AgPtZr6 in Pm-3 by EAM (force field) -> shear modulus (Hill average) 18.18 GPa, Young's modulus (Hill average) 51.50 GPa, elastic constant C11 192.4 GPa, elastic constant C12 57.73 GPa, elastic constant C44 4.28 GPa, Poisson's ratio (Hill average) 0.416
Mn4Pt4BiSb3 in P-43m by GGA-PBEsol -> net magnetic moment 1.3 μB/atom
Rh5Ni in P4/mmm, +1% uniaxial strain along [001] by MACE-MPA-0 (machine-learned potential) -> energy relative to the unstrained cell 1.000 meV/atom, uniaxial stress, positive in tension 2.360 GPa
LaPPt in P63/mmc by LDA (VWN) -> computed band gap 0.0 eV
AlGeZr4 in I422 by PET-OMAD-S (machine-learned potential) -> volume 20 Å³/atom
As2Cd in I4122, biaxially strained by -1% in the (001) plane by GGA-PBEsol -> energy relative to the unstrained cell 1.102 meV/atom, mean in-plane stress, positive in tension -0.603 GPa
GeLi2MoN4 in I-4 by LDA (remark: doubtful) -> hole mass (harmonic mean over directions) 2.009 m_e
PbSnO3 in C2/m by N12 -> computed smallest direct gap 2.392 eV; vs measured: PbSnO3 (Fd-3m): band gap = 2.8 eV (powder, UV-vis diffuse reflectance)
Dy2CuAu in Fm-3m by optPBE-vdW -> volume 23 Å³/atom
BiCdK3MgO6 in C2 by GGA-PBEsol -> formation energy -1.5 eV/atom
CCo2RuSc in P4/mmm, biaxially strained by -2% in the (001) plane by GGA-PBEsol -> volume 11 Å³/atom
Y3ScO in Pm-3m by BEEF-vdW -> lowest optical phonon at the zone centre (negative if imaginary) 137.3 cm⁻¹